Calculated properties

potassium hexachlorotitanate(IV) (K2TiCl6) (space group P2_1/c) by r²SCAN → formation energy -2.07 eV per atom; vs expt.: K2TiCl6 (Fm-3m): formation enthalpy -1747 kJ/mol
Nb2SSe3 (space group P-6m2), +1% biaxial strain in the (0001) plane by RPBE (remark: doubtful) → density of states within about 0.4 eV of the Fermi level 0.714 states/eV per atom
HgGaSeTe (space group C2), on the lattice of InGaSeTe by GGA-PBE → mean distance to the nearest neighbour 2.603 Å, mean distance from the Hg site to its first shell of neighbours 3.614 Å
hcp platinum (space group P6_3/mmc) by r²SCAN (remark: doubtful) → density of states at the Fermi level 1.408 states/eV per atom, energy relative to the fcc structure 54.74 meV/atom
InP (space group P63mc), at 10 GPa by r²SCAN+D4 (remark: without LO-TO splitting) → highest zone-center phonon 390 cm⁻¹; vs expt.: InP (zinc blende (B3), F-43m) at ambient pressure: highest zone-centre phonon 306.9 cm⁻¹ (confocal micro-Raman)
In2GaAlO4 (indium gallium aluminum oxide) (space group P-3m1) by GGA-PBE → volume 12.7 Å³ per atom
Hf3CoRu2B3 (hafnium cobalt ruthenium boride) (space group Amm2), +2% biaxial strain in the (100) plane by GGA-PBEsol → mean in-plane stress, positive in tension 8.850 GPa
Ga3PAs2 (space group P3m1) by GGA-PBEsol → lowest optical phonon at the zone centre (negative if imaginary) 55.61 cm⁻¹